Computed values

Task: estimate the hybrid DFT (HSE06) result for OsPS (P21/c, #14).
Answer: theoretical least direct gap 2.08 eV and theoretical band gap with spin-orbit coupling 1.57 eV

Task: estimate the r2SCAN+rVV10 result for orthorhombic GeS (Pnma, #62).
Answer: volume 21.1 Å³/atom
Measurements on it find a volume of 20.48 Å³/atom (diffraction).

Task: estimate the DFT (r2SCAN) result for AlB2-type MnB2.
Answer: net moment 0.00 μB/atom
When MnB2 (P6/mmm) is measured, the saturation moment per atom is 0.0833 μB (AlB2 type, bulk magnetic measurements).

Task: estimate the DFT (r2SCAN) result for Sr2Ag3Ga5 (Ibam, #72).
Answer: energy of formation -0.37 eV/atom

Q: What does DFT (r2SCAN) give for KLi2Cu3As2 (R-3m)?
A: The energy of formation is -0.42 eV/atom.

Task: estimate the AFQMC on cohesion (against r2SCAN) result for AlGeP (P3m1, #156).
Answer: correction by AFQMC to the cohesive energy 0.13 eV per atom

Q: What does r2SCAN+rVV10 give for Ba2H3I(0001) (P-3m1, #164)?
A: The surface energy is 0.51 J/m2.

Task: estimate the hybrid DFT (HSE06) result for Ag2InAlSe4 (I-4, #82).
Answer: theoretical least direct gap 1.58 eV and theoretical band gap with spin-orbit coupling 1.52 eV